| formula | space group | case | method | remark | result | experimental value |
|---|---|---|---|---|---|---|
| Mg4Zn3O7 | Cm | - | PBEsol | - | heat of formation -2.2 eV/atom | - |
| B2 YZn | - | - | LDA (VWN) | - | density of states within about 0.2 eV of the Fermi energy 1.168 states/eV per atom; Fermi velocity averaged over the Fermi surface 2.835 10⁵ m/s | - |
| beta-trilithium phosphate | Pmn2$_{1}$ | -1.5% biaxial strain in the (100) plane | PBE | - | minimum optical phonon frequency ω$_{min}$ at the Γ point (imaginary modes negative) 162.0 cm^-1; mean high-frequency relative permittivity 2.541; orientationally averaged refractive index in the long-wavelength limit 1.594 | unstrained Li3PO4 (lithiophosphate, Pmn21): refractive index = 1.55 (at 589 nm, least principal value) |
| tetragonal Sc$_{2}$MnFeSi$_{2}$ | P-4m2 | - | SevenNet-l3i5 (machine-learned potential) | - | heat of formation -0.6 eV/atom | - |
| GaAlN2 | P3m1 | +2% uniaxial strain along [11-20], other dimensions held | PBEsol | without LO-TO splitting | highest phonon wavenumber at q = 0 (without LO–TO splitting) 686 cm^-1 | - |
| cubic TiTa | Pm-3m | - | SCAN | doubtful: it includes the strain energy of another functional's geometry | heat of formation 0.1 eV/atom | - |
| full-Heusler Li2NaSb | Fm-3m | - | SCAN | doubtful | minimum optical phonon frequency ω$_{min}$ at the Γ point (imaginary modes negative) 155.8 cm^-1 | - |
| monoclinic Rb$_{4}$Pd$_{3}$Ni$_{3}$S$_{8}$ | C2 | +2% biaxial strain in the (001) plane | r2SCAN+rVV10 | - | volume 23 A^3/atom | - |
| VSnS$_{4}$ | - | nanosheet, -1% biaxial strain in its plane | r2SCAN | - | net spin moment 0.2 μB/atom | - |
| VMoC2 | R-3m | - | PET-OMat-S (machine-learned potential) | - | volume 10 A^3/atom | - |
| orthorhombic TiNbS$_{4}$ | Cmmm | - | r2SCAN | - | density of states within about 0.2 eV of the Fermi energy 0.467 states/eV per atom | - |
| Bi2RuFeO6 | R3 | -3% uniaxial strain along [0001] | PBE | - | unit-cell edge length a 5.702 Å; c-axis lattice parameter 13.42 Å; D$_{calc}$ 8.844 g/cc; nearest-neighbor distance averaged over all atoms 2.091 Å; shortest Fe nearest-neighbour distance 1.989 Å; maximum first-shell bond length around iron 2.147 Å | - |
| trigonal BiSb$_{5}$Se$_{6}$ | P3m1 | - | MACE-MPA-0+D3(BJ) (machine-learned potential) | - | bulk modulus B$_{0}$ 42 GPa | - |
| Pb | Fm-3m | - | WC | - | density of states within about 0.2 eV of the Fermi energy 0.493 states/eV per atom; Fermi velocity averaged over the Fermi surface 14.24 10⁵ m/s; direction-averaged Drude plasma frequency 9.459 eV; ρ$_{0λ}$ averaged over transport directions 8.009 10⁻¹⁶ Ω m² | plasma energy = 7.36 eV (Drude fit by eye to infrared optical constants) |
| trigonal HfZrVN$_{3}$ | P-3m1 | P-3m1 order with 33% unlike pairs | PBE | - | density of states within about 0.4 eV of the Fermi energy 0.541 states/eV per atom | - |
| tetragonal indium bismuthide | P4/nmm | +1% biaxial strain in the (001) plane | PBE | - | volume 31 A^3/atom | unstrained InBi (P4/nmm): volume = 29.88 Å³/atom (diffraction) |
| tetragonal TiW$_{2}$ | I4/mmm | - | PET-OMAD-S (machine-learned potential) | - | C$_{44}$ 63.29 GPa; VRH Poisson's ratio 0.357; longitudinal sound speed in the polycrystalline material 4.478 km/s; transverse sound velocity v$_{t}$ of the polycrystalline aggregate 2.109 km/s; Debye temperature from elastic constants 282.4 K | - |
| tetragonal Th$_{3}$Al$_{2}$ | P4/mbm | - | PET-MAD-S 1.6 (machine-learned potential) | - | volume 28 A^3/atom | - |
| orthorhombic Ru$_{5}$Pt$_{3}$Ag$_{2}$ | Cmmm | -3% uniaxial strain along [100] | PBE | - | unit-cell edge length a 3.759 Å; b-axis length 19.60 Å; c-axis lattice parameter 4.054 Å; D$_{calc}$ 14.52 g/cc; nearest-neighbor distance averaged over all atoms 2.681 Å; shortest Pt nearest-neighbour distance 2.708 Å | - |
| cubic Gd$_{3}$La$_{5}$Ir$_{2}$Pb$_{2}$ | F-43m | - | PBE+U | - | net spin moment 0.0 μB/atom | - |
| tetragonal CrNbN$_{2}$ | P4/mmm | +1.6% uniaxial strain along [001] | PBEsol | - | net spin moment 0.6 μB/atom | - |
| cubic TiNbCl$_{6}$ | Fm-3m | - | RPBE | - | density of states within about 0.2 eV of the Fermi energy 0.696 states/eV per atom; G$_{Hill}$ 25.74 GPa; isotropic Young's modulus in the Voigt–Reuss–Hill (VRH) scheme 65.78 GPa; C$_{11}$ 113.1 GPa; C$_{12}$ 17.32 GPa; C$_{44}$ 16.54 GPa | - |
| rhombohedral SnSi$_{6}$Ge$_{7}$ | R3 | - | rVV10 | - | calculated minimum direct band gap 1.068 eV | - |
| GaAlO3 | R32 | on the lattice of InAlO3 | r2SCAN | - | C$_{33}$ 289.2 GPa; C$_{44}$ 43.57 GPa; VRH Poisson's ratio 0.275; longitudinal sound speed in the polycrystalline material 6.709 km/s; transverse sound velocity v$_{t}$ of the polycrystalline aggregate 3.740 km/s; Debye temperature from elastic constants 565.4 K | - |
| cubic perovskite caesium germanium bromide | - | - | PBE | - | volume 35 A^3/atom | - |
| FeB-type zirconium monosilicide | - | +1.5% biaxial strain in the (010) plane, other dimensions held | PET-OMAD-S (machine-learned potential) | - | E(ε) − E(0) 7.279 meV/atom; average of the two in-plane principal stresses (tension taken as positive) 4.355 GPa | - |
| D022 Ni$_{3}$Nb | - | - | PBE | - | heat of formation -0.3 eV/atom | Ni3Nb (δ): formation enthalpy = -130 kJ/mol, or -0.33 eV/atom |
| rutile-type tungsten dioxide | - | - | PBEsol | - | volume 11 A^3/atom | WO2 (P21/c): volume = 11.09 Å³/atom (diffraction) |
| VFeN2 | P-4m2 | -3% uniaxial strain along [100] | MACE-MPA-0 (machine-learned potential) | - | volume 10 A^3/atom | - |
| wurtzite beryllium telluride | P6$_{3}$mc | -2.25% biaxial strain in the (0001) plane, other dimensions held | vdW-DF-C09 | - | calculated minimum direct band gap 3.298 eV | unstrained BeTe (zinc blende, F-43m): smallest direct gap = 4.1 eV (300 K, optical reflection) |
| orthorhombic indium | Cmce | - | PBEsol | - | volume 28 A^3/atom | In (I4/mmm): volume = 26.02 Å³/atom (diffraction) |
| Au5Ag2 | R-3m | +1.5% biaxial strain in the (0001) plane | LDA | - | calculated E$_{gap}$ 0.0 eV | - |